{"compound": "Na₃Cu₃P₂", "space_group": "R3̄m", "method": "r2SCAN", "lattice thermal conductivity along a at 300 K by the Boltzmann equation in r2SCAN [W/(m K)]": 1.55, "lattice thermal conductivity along b at 300 K by the Boltzmann equation in r2SCAN [W/(m K)]": 1.55, "lattice thermal conductivity along c at 300 K by the Boltzmann equation in r2SCAN [W/(m K)]": 1.23, "free path beyond which half of the heat is carried at 300 K by the Boltzmann equation in r2SCAN [nm]": 10.3, "mean lattice thermal conductivity with one isotope of each element at 300 K by the Boltzmann equation in r2SCAN [W/(m K)]": 1.45, "share of the heat-carrying phonons' scattering that is by four-phonon collisions at 300 K by the Boltzmann equation in r2SCAN [%]": 22.5}
{"compound": "ScMo", "space_group": "Pm3̄m", "method": "PBEsol", "net moment [μB/atom]": 0.00}
{"compound": "Zr2NiAs", "space_group": "P21/m", "method": "r2SCAN", "energy of formation [eV/atom]": -0.93}
{"compound": "Ag2GaAlSe4", "space_group": "I-4", "method": "r2SCAN", "net moment [μB/atom]": 0.00}
{"compound": "Sm₄N₂S₃", "space_group": "C2/m", "method": "r2SCAN", "density [g/cm³]": 5.87, "energy above competing phases [meV/atom]": -28}
{"compound": "Nb5Ge3", "space_group": "I4/mcm", "method": "r2SCAN", "root-mean-square Fermi velocity [10⁵ m/s]": 3.33, "plasma frequency along a [eV]": 2.84, "plasma frequency along b [eV]": 2.84, "plasma frequency along c [eV]": 2.75}
{"compound": "SrZnF₄", "space_group": "Cmc2₁", "system": "(010) face", "method": "r2SCAN+rVV10", "ionization energy [eV]": 7.47}
{"compound": "Ti₂Ta₂C₃", "space_group": "R3̄m", "system": "spin-orbit: if heavy", "method": "the bands' velocities (r2SCAN, with PBEsol's spin-orbit correction)", "plasma energy in r2SCAN, with any correction for spin-orbit coupling [eV]": 3.55}
{"compound": "Gd₄Te₇", "space_group": "P4̄m2", "method": "r2SCAN", "energy of formation [eV/atom]": -1.47}
{"compound": "Bi₃Te₂", "space_group": "R3̄m", "method": "r2SCAN+rVV10", "density [g/cm³]": 8.57, "energy above competing phases [meV/atom]": 70, "cohesive energy [eV/atom]": 2.65, "states at Fermi level [per eV per atom]": 0.65, "experimental value": "Bi3Te2 (wehrlite): density 8.41 g/cm³"}
{"compound": "sodium monophosphide", "space_group": "P2₁2₁2₁", "method": "r2SCAN+rVV10", "volume [Å³/atom]": 20.7, "experimental value": "volume 21.60 Å³/atom (diffraction)"}
{"compound": "PdAg", "space_group": "Pm3̄m", "system": "(221) face", "method": "r2SCAN", "surface energy [J/m2]": 1.42}
{"compound": "TlGaO₂", "space_group": "Ima2", "method": "r2SCANh", "energy of formation [eV/atom]": -1.58}
{"compound": "KInSe₂", "space_group": "Fdd2", "method": "r2SCAN+rVV10", "calculated least direct gap [eV]": 1.93, "experimental value": "KInSe2 (C2/c): band gap 2.71 eV (film, UV/visible spectroscopy)"}
{"compound": "CsBrF6", "space_group": "R-3", "system": "(11-20) surface", "method": "r2SCAN+rVV10", "surface energy [J/m2]": 0.17}
{"compound": "CePd₅Ag₂", "space_group": "I4/mmm", "method": "the Boltzmann equation for a metal (r2SCAN, scaled by Ziman's formula, with PBEsol's spin-orbit correction)", "phonon-limited resistivity at 77 K by Ziman's formula in r2SCAN, with any correction for spin-orbit coupling [μΩ cm]": 4.45}
{"compound": "SrZr4Te8", "space_group": "C2/m", "method": "PBEsol", "bulk modulus [GPa]": 27}
{"compound": "La12Ni6Pb", "space_group": "Im-3", "method": "r2SCAN", "net moment [μB/atom]": 0.00}
{"compound": "K6CoS4", "space_group": "P63mc", "method": "HSE06", "calculated least direct gap [eV]": 2.85}
{"compound": "NaMgPS4", "space_group": "I-4", "method": "HSEsol", "remark": "without LO-TO splitting", "top optical phonon [cm-1]": 576}
{"compound": "CdSn2As2", "space_group": "R-3m", "method": "r2SCAN+rVV10, for the best-conducting or the mean polarisation", "remark": "above a zero of ε1 at 0.67 eV that is too damped to count", "energy of the lowest plasmon for the best-conducting or the mean polarisation [eV]": 14.49}
{"compound": "YIn7", "space_group": "Fm-3m", "method": "r2SCAN with the coupling to phonons", "Sommerfeld coefficient γ in r2SCAN, with any correction for spin-orbit coupling [mJ/(mol K²)]": 15.97}
{"compound": "Sn2Te3", "space_group": "C2/m", "method": "r2SCAN+rVV10", "density [g/cm³]": 5.17, "cohesive energy [eV/atom]": 2.99}
{"compound": "AgNi₂TeO₆", "space_group": "P1", "method": "r2SCAN+U", "largest atomic moment [μB]": 1.69, "magnetisation [T]": 0.10, "lead of parallel spins over the best other order [meV per magnetic atom]": -26}